{"compound": "rhombohedral Ba2NH (barium hydride nitride)", "space_group": "R-3m", "system": "-0.5% biaxial strain in the (0001) plane", "method": "RPBE", "average volume per atom [A^3/atom]": 25, "experimental value": "unstrained Ba2NH (R-3m): volume 23.97 Å³/atom (293 K, diffraction)"}